Simulation summary

formula  symmetry  case  functional  remark  computed energy gap [eV]  experiment
GeSiO$_4$  I4$_1$md, no. 109  uniaxially strained by -1% along [110]  evGW@r2SCAN  -  6.8  -
InGa$_2$AlSb$_4$  P$\bar{4}$2m, no. 111  -  CAM-B3LYP  -  2.9  -
NbAlN$_2$  P3m1, no. 156  -  HSE06  -  0.0  -
MgZn3O4  Cmmm  -3.6% uniaxial strain along [100]  HSE06  -  3.1  MgZn3O4 (alloy, P63mc): band gap 3.83 eV (film, optical absorption)
Mg$_3$Hf$_2$TiIr$_3$Al$_3$  Imm2, no. 44  -  HSE06  -  1.5  -
Mg$_5$S$_4$Se  I4/mmm, no. 139  -  SG4  -  2.5  -
Al$_5$Sb$_2$As$_3$  Cm, no. 8  -  r2SCAN+rVV10  -  1.2  -
FrOsF$_6$  R$\bar{3}$m, no. 166  (10$\bar{1}$0) in-plane biaxial strain of -2%  HSE06  -  3.7  -
VZn$_2$Al  P4/mmm, no. 123  lattice parameters set to NbZn$_2$Al values  HISS+SOC  -  0.0  -
Cu$_2$HgGeS$_2$Te$_2$  Fmm2, no. 42  -  HISS  doubtful  0.9  -
Hf$_3$ZrS$_2$  P$\bar{3}$m1, no. 164  -  LDA  -  0.0  -
zinc-blende ZnS  F-43m  -  LAK  -  3.2  band gap 3.68 eV (cubic, 298 K)
Ca$_4$BiS$_2$I  I4/mmm, no. 139  -  r²SCAN  -  1.4  -
PtAl  Pmmn, no. 59  -  HSE12s  -  0.0  PtAl (P213): band gap 0 eV (a metal, no gap)
tellurium  Pm$\bar{3}$m, no. 221  under an applied pressure of 1.5 GPa  LDA (VWN)  -  0.0  Te (trigonal) at ambient pressure: band gap 0.33 eV (300 K, direct)
GaAl$_4$P$_5$  I$\bar{4}$m2, no. 119  lattice parameters set to GaAl$_4$As$_5$ values  SCAN0  -  3.2  -
InAl6N7  R3m  +0.5% uniaxial strain along [0001]  HSE12s  -  2.6  -
BeZnCd$_2$Se$_4$  P$\bar{4}$2m, no. 111  -  r2SCAN+D4  -  1.8  -
TiCrNiAl  F$\bar{4}$3m, no. 216  uniaxially strained by -2.4% along [001]  AM05  -  0.0  -
TiMoInC  P6$_3$mc, no. 186  -  TM  -  0.0  -
Sn$_2$Cd$_4$SeTe$_5$  P3m1, no. 156  -  LDA  -  0.0  -
YZrGe  P4/nmm, no. 129  -  PBEsol  -  0.0  -
BaZnSnSi$_2$  I$\bar{4}$m2, no. 119  -  HSE06  -  0.0  -
GaAl$_3$As$_2$PSb  Pm, no. 6  (001) in-plane biaxial strain of -0.5%  HSE06  -  0.9  -